Q: What does RPA@r2SCAN give for scandium rhodium telluride (ScRhTe) [F-43m]?
A: The formation energy is -1.1 eV/atom.

Q: What does rVV10 give for lead bismuth selenide (Pb₃Bi₂Se₆) [R-3m]?
A: The electron effective mass is 0.14 m_e.

Q: What does HSE06+D3(BJ) give for ordered Mg₀.₅Zn₀.₅I₁.₅Br₀.₅ [P1] (remark: doubtful)?
A: The hole mass (harmonic mean over directions) is 1.056 m_e.

Q: What does HSE06 hybrid DFT give for the Ag-Al-Sn compound AgAlSn [F-43m] (remark: without LO-TO splitting)?
A: The highest zone-center phonon is 167 cm-1.

Task: estimate the DFT-LDA result for ordered SrS₀.₇₅Se₀.₂₅ [Pm-3m].
Answer: hole mass (harmonic mean over directions) 0.450 m_e, shear modulus (Hill average) 35.28 GPa, Young's modulus (Hill average) 87.52 GPa, elastic constant C11 132.3 GPa and elastic constant C12 18.15 GPa

Q: What does PET-OMat-S (machine-learned potential) give for the Y-Hf-Pt-Zn compound YHfPt₄Zn₂ [P-6m2] (remark: without LO-TO splitting)?
A: The highest zone-center phonon is 210 cm-1.

Task: estimate the HSE06 hybrid DFT result for Sc2HfN2 [Immm].
Answer: formation energy -1.6 eV/atom

Q: What does BEEF-vdW give for indium antimonide (InSb) (ε_[001] = -1.2%, uniaxial)?
A: The energy relative to the unstrained cell is 0.453 meV/atom and the uniaxial stress, positive in tension is -0.347 GPa.

Task: estimate the GGA-PBEsol result for titanium tantalum zirconium nitride (TiTa₃Zr₂N₆) [R32].
Answer: formation energy -1.6 eV/atom

Task: estimate the optB88-vdW result for HfNbSe₂Te₂ [P-3m1].
Answer: density of states within about 0.2 eV of the Fermi level 0.498 states/eV per atom

Task: estimate the r2SCAN+D3(BJ) result for Bi2Sb2S2TeSe3 [Cm].
Answer: mean distance from Te to its 3 nearest neighbours 2.991 Å and mean distance from Se to its 3 nearest neighbours 2.955 Å

Q: What does r2SCAN meta-GGA give for barium telluride (BaTe₃) [C2/m]?
A: The density is 5.697 g/cm³, the mean distance to the nearest neighbour is 3.147 Å, the lattice constant a is 11.57 Å, the lattice constant b is 5.695 Å, the lattice constant c is 4.691 Å and the β of the conventional cell is 101.3 °.

Q: What does DD-r2SCANH give for wurtzite BN ([11-20]–[1-100] shear strain: +0.75%)?
A: The calculated smallest direct gap is 10.96 eV.
In experiments on BN (hexagonal (h-BN), P63/mmc), the smallest direct gap is 6.45 eV (film, doped, 300 K, photocurrent excitation spectroscopy).

Task: estimate the r2SCAN meta-GGA result for ordered PtS₁.₅Te₀.₅ [P3m1].
Answer: density of states within about 0.2 eV of the Fermi level 0.129 states/eV per atom

Task: estimate the PBE0 result for SrSe [P63/mmc].
Answer: volume 31 Å³/atom
Experiment gives SrSe (Fm-3m) a volume of 30.23 Å³/atom (diffraction).

Task: estimate the PET-OMAD-S (machine-learned potential) result for Sc2MoB6 [P6/mmm].
Answer: lowest optical phonon at the zone centre (negative if imaginary) 245.6 cm⁻¹

Task: estimate the MACE-MPA-0 (machine-learned potential) result for lithium strontium zinc fluoride (LiSrZnF₆) [P312] (ε_biax = +0.75% in the (0001) plane).
Answer: energy relative to the unstrained cell 0.378 meV/atom and mean in-plane stress, positive in tension 0.568 GPa

Task: estimate the HISS result for Sr₂CaSbBr₂Cl [P4/mmm].
Answer: volume 35 Å³/atom

Q: What does HSE06 hybrid DFT give for GaPO₄ [I-4]?
A: The formation energy is -2.3 eV/atom.
As measured, GaPO4 (trigonal, P3121) has a formation enthalpy of -1413 kJ/mol.

Task: estimate the DFT-LDA result for ordered Sc₀.₅Al₀.₅N [R3m] (ε_biax = +2% in the (0001) plane).
Answer: volume 12 Å³/atom

Task: estimate the GGA-PBEsol result for BaRaCaSeO₆ [F-43m].
Answer: bulk modulus 120 GPa

Task: estimate the optB88-vdW result for lanthanum yttrium indium sulfide (LaYIn₂S₆) [Pmn2₁] (remark: doubtful: it includes the strain energy of another functional's geometry).
Answer: energy of mixing from YInS3 and LaInS3 in the Pnma structure 1.330 meV/atom

Task: estimate the GGA-PBEsol result for MnFe2Al [Fm-3m] (remark: not the ground state; without LO-TO splitting).
Answer: highest zone-center phonon 386 cm-1

Q: What does r2SCAN meta-GGA give for ordered CuS₀.₂₅Se₀.₂₅Te₀.₅ [P3m1]?
A: The lowest optical phonon at the zone centre (negative if imaginary) is 34.22 cm⁻¹.

Q: What does r2SCAN meta-GGA give for CsCl-type KH ((001)-plane biaxial strain: +2.4%, cell clamped out of plane) (remark: doubtful)?
A: The lowest optical phonon at the zone centre (negative if imaginary) is 380.5 cm⁻¹.

Task: estimate the GGA-PBEsol result for the W-Ru-In compound WRu₂In [P4/mmm] (remark: without LO-TO splitting).
Answer: highest zone-center phonon 193 cm-1

Task: estimate the HSE06 hybrid DFT result for PbRuTeO₆ [P312] (at a pressure of 10 GPa).
Answer: volume 13 Å³/atom

Task: estimate the GGA-PBEsol result for ordered Mg₀.₂₅Hg₀.₇₅S₀.₅Te₀.₅ [Pm].
Answer: lowest optical phonon at the zone centre (negative if imaginary) 14.77 cm⁻¹

Task: estimate the r2SCAN meta-GGA result for Pb2Ge3C [Cm] (at 4 GPa).
Answer: volume 23 Å³/atom

Q: What does PET-OMAD-S+D3(BJ) (machine-learned potential) give for PbBrI [R-3m] (ε_biax = +1% in the (0001) plane)?
A: The energy relative to the unstrained cell is 0.435 meV/atom and the mean in-plane stress, positive in tension is 0.196 GPa.

Q: What does HSE06 hybrid DFT give for ordered KCuSe₀.₂₅S₀.₇₅ [Imm2] (ε_biax = -1.2% in the (010) plane)?
A: The calculated smallest direct gap is 1.435 eV, the energy relative to the unstrained cell is 2.915 meV/atom and the mean in-plane stress, positive in tension is -1.744 GPa.

Task: estimate the PBE0 result for LiNaAl2S4 [I-4].
Answer: calculated band gap 5.6 eV